DFT results

* Ta<sub>2</sub>Ni<sub>3</sub>(1 0 0) (P4/nmm, #129), 4.7 Å film: DFT (r2SCAN) average nearest-neighbor distance 2.491 Å, distance between the top and bottom atomic planes of the slab 2.943 Å, minimum distance between any two atoms 2.468 Å
* KO3I (P21/m), (010) surface, 9.6 Å film: SCAN electron affinity (EA) 3.0 eV
* Zr8N3O2 (C2/m), Hf substituting for Zr (next to 2 N and 2 O), 1 in 16: GAM (remark: doubtful: it includes the strain energy of another functional's geometry) substitution energy 0.1 eV
* InGa7Te3Se5 (P3m1), S substituting for Se (site 3 of 5), 1 in 15: MACE-MPA-0+D3(BJ) (machine-learned potential) substitution energy -0.1 eV
* H6Cu3ZnO6Cl2 (P-3m1), Cr substituting for Cu, 1 in 6: DFT (PBEsol) total magnetic moment per cell 7 μB, highest spin moment of any atom 2.521 μB
* Y<sub>7</sub>ScO<sub>12</sub> (Pm, #6): LAK (remark: doubtful: it includes the strain energy of another functional's geometry) formation enthalpy -3.8 eV per atom
* Zn<sub>2</sub>ZrGe<sub>2</sub>(1 1 0) (Cmcm, #63), 11.2 Å film: SG4 density of electronic states g(E) within roughly 0.2 eV on either side of the Fermi level 0.391 states/eV per atom
* PdSn4 (Ccce): DFT (r2SCAN) formation enthalpy -0.2 eV per atom [expt.: formation enthalpy -135 kJ/mol, or -0.2798 eV/atom]
* ordered InP<sub>0.75</sub>As<sub>0.25</sub> (R3m, #160): PBEsol+D3(BJ) (remark: doubtful: it includes the strain energy of another functional's geometry) formation enthalpy -0.1 eV per atom
* Co<sub>3</sub>Ni<sub>4</sub> (I4/mmm, #139): PET-OMat-S (machine-learned potential) G<sub>Hill</sub> 97.66 GPa, Hill-averaged Young's modulus 249.4 GPa, elastic tensor component C<sub>11</sub> 353.1 GPa, elastic tensor component C<sub>12</sub> 65.84 GPa, elastic tensor component C<sub>13</sub> 144.3 GPa, elastic tensor component C<sub>33</sub> 263.9 GPa
* Cs<sub>2</sub>TeCl<sub>4</sub>Br<sub>2</sub>(1 0 0) (I4/mmm, #139), 11.3 Å film: PBEsol+D3(BJ) electron affinity (EA) 3.8 eV
* TiMo<sub>3</sub>(0 1 0) (Cmmm, #65), 9.0 Å film: PET-OMAD-S (machine-learned potential) surface formation energy 2.6 J/m²
* Cu<sub>2</sub>CdSiS<sub>3</sub>Se (Cm, #8), Cl<sub>S</sub> center (site 1 of 2), 1 in 12: DFT (LDA) theoretical largest E<sub>g</sub> near the Fermi energy 0.576 eV, theoretical gap between the highest occupied and lowest unoccupied levels 0.000 eV
* TiW(0 1 0) (Cmme, #67), 4.5 Å film: DFT (PBEsol) surface formation energy 2.7 J/m²
* CdZn4Te5 (Cm), neutral Zn vacancy (site 4 of 4), 30-atom cell: DFT (LDA) highest spin moment of any atom 0.000 μB
* Mg<sub>3</sub>InLa<sub>2</sub>PtLi (Cm, #8): MACE-MPA-0 (machine-learned potential) formation enthalpy -0.4 eV per atom